Computed values

(0001) Pd2Sn3 surface (space group P63/mmc), 6.5 Å thin film
functional: r²SCAN+SOC
N(E) within ~0.2 eV of EF: 0.492 states/eV per atom

(110) Ta5Mo surface (space group P4/mmm), 9.2 Å thin film
functional: PBEsol
γ_surf: 2.7 J m-2

PtNi2Cu3 (space group P3m1), (11-20) surface, 7.8 Å film
functional: r2SCAN
theoretical band gap: 0.0 eV

B1 zinc oxide, substitutional vanadium on the zinc site, dopant: V, 12.5%
functional: r2SCAN
cell parameter a: 4.279 Å
average of the 6 shortest interatomic distances from the doping site: 2.151 Å
atomic volume change ΔΩ/Ω0: 0.806 %

Ga2NP, (110) film, thickness t ≈ 9 Å (ordered-cell indices), As substitution at the outermost P sites
functional: PBEsol
mean NN distance: 2.012 Å
thickness d from the bottommost to the topmost atom: 8.244 Å
first-neighbor distance from a substitutional site to the film's host atoms: 2.344 Å

La4Ni3Sb8 (space group Fmm2), Cd_Sb defect (site 3 of 3), substitution level 1/16
functional: HSEsol
N(E) within ~0.4 eV of EF: 0.386 states/eV per atom

(11-20) ordered PbS0.2Te0.8 surface (space group R-3m), 4.5 Å thin film
functional: PBEsol
E_vac − E_CBM: 3.5 eV

La3Ni3Ge2, (001) film, about 8 Å thick (on the ordered crystal's own axes), with Y for the outermost La
functional: HSE06
theoretical band gap: 0.0 eV

MgSn5 (space group P-62m), (10-10) surface, 19.7 Å film
functional: LDA
N(E) within ~0.2 eV of EF: 0.520 states/eV per atom

SrPdSi3 (space group I4mm), Sn_Si defect (5-fold site), substitution level 1/27
functional: HSE06
ΔE_sub: 0.2 eV

Zr3TaSe8, P_Se defect (site 4 of 4) in a sheet, dopant: P, 12.5%
functional: LDA
N(E) within ~0.4 eV of EF: 0.199 states/eV per atom

(001) TlTaSe3 surface (space group Pnma), 22.1 Å thin film
functional: HISS
E_vac − E_CBM: 4.6 eV

Ti5Ge3 (space group P63/mcm), Li_Ge defect, dopant: Li, 16.7%
functional: AM05
N(E) within ~0.4 eV of EF: 0.928 states/eV per atom

Li3CoO (space group R-3m)
functional: vdW-DF2
net magnetization: 0.4 Bohr magnetons per atom

AgIn3As2S2 (space group P-4m2), V_In^{0} defect (next to 2 As and 2 S), 32-atom host supercell, chemical potentials taken from the elemental phases
functional: r2SCAN
E_f: 4.0 eV

(001) MoRu6Al5 surface (space group Immm), 19.0 Å thin film
functional: LDA
remark: doubtful: it includes the strain energy of another functional's geometry
γ_surf: 2.7 J m-2

C15 LaCo2 (space group Fd-3m)
functional: PBEsol+SOC
theoretical band gap: 0.0 eV

(110) W3Mo2Ge2Si8 surface (space group C2/m), 7.8 Å thin film
functional: HSE06
remark: doubtful: it includes the strain energy of another functional's geometry
γ_surf: 2.6 J m-2

SrMg4 (space group I4/m), (110) surface, 20.3 Å film
functional: rev-vdW-DF2
N(E) within ~0.2 eV of EF: 0.595 states/eV per atom

Ti2Nb2Mo2CoCu (space group P-4m2)
functional: MACE-MPA-0 (machine-learned potential)
energy relative to the composition-weighted average of TiNbMoCo and TiNbMoCu in their F-43m forms: 9.024 meV per atom

Mn2Fe3Pd3Ni2 (space group P4mm)
functional: HSEsol
remark: not the ground state
N(E) within ~0.2 eV of EF: 0.348 states/eV per atom
degree of spin polarisation around EF: -41.05 %
maximum site-projected spin moment: 4.308 μ_B

La2Rh5B4 (space group Fmmm)
functional: PBEsol
volume: 14 Å^3/atom
expt.: volume 14.17 Å³/atom (diffraction)

Mg2HfPt3 (space group P-3m1)
functional: r²SCAN+D3(BJ)-ATM
N(E) within ~0.4 eV of EF: 0.441 states/eV per atom

(11-20) Hf4C2AsTe surface (space group P-6m2), 5.1 Å thin film
functional: HSE06
remark: doubtful: it includes the strain energy of another functional's geometry
γ_surf: 2.0 J m-2

Al3BN2P2 (space group P3m1), V_N^{0} defect (next to 1 B), calculated in a cell of 32 atoms
functional: r²SCAN-L
N(E) within ~0.4 eV of EF: 0.135 states/eV per atom

Sc8C2N3 (space group C2/m)
functional: PBEsol
N(E) within ~0.4 eV of EF: 0.556 states/eV per atom
G_VRH: 86.63 GPa
isotropic Young's modulus in the Voigt–Reuss–Hill (VRH) scheme: 210.7 GPa
Poisson's ratio νH in the Hill approximation: 0.216
longitudinal acoustic velocity (polycrystalline average): 8.040 km s⁻¹
polycrystalline shear wave velocity: 4.840 km s⁻¹

ScBiS2, (010) film, ~7 Å thick ({11-20} of the parent hexagonal lattice), outermost Sc replaced by Lu
functional: PBEsol
mean NN distance: 2.575 Å
thickness d from the bottommost to the topmost atom: 5.746 Å
first-neighbor distance from a substitutional site to the film's host atoms: 2.498 Å

InGaAl2N4 (space group Amm2), In_Ga^{0} defect, 32-atom host supercell, chemical potentials taken from the elemental phases
functional: PBEsol
E_f: 1.2 eV

Ag4Al7 (space group P1), Li substituting for Ag (site 2 of 4), 1 in 12
functional: r2SCAN
cell parameter a: 3.990 Å
b-axis lattice constant: 6.453 Å
c: 7.457 Å
average of the 12 shortest interatomic distances from the doping site: 2.835 Å
atomic volume change ΔΩ/Ω0: -0.430 %

(10-10) ordered Ba0.5Sr0.5 surface (space group P-3m1), 3.7 Å thin film
functional: r2SCAN
remark: doubtful
N(E) within ~0.2 eV of EF: 2.131 states/eV per atom

Sr4Au6AlGa (space group Fmm2)
functional: BEEF-vdW
remark: doubtful: it includes the strain energy of another functional's geometry
formation energy from the elements: -0.7 eV per atom

(110) Ag3Cu7 surface (space group Pmmm), 8.1 Å thin film
functional: r2SCAN
remark: doubtful
N(E) within ~0.2 eV of EF: 0.289 states/eV per atom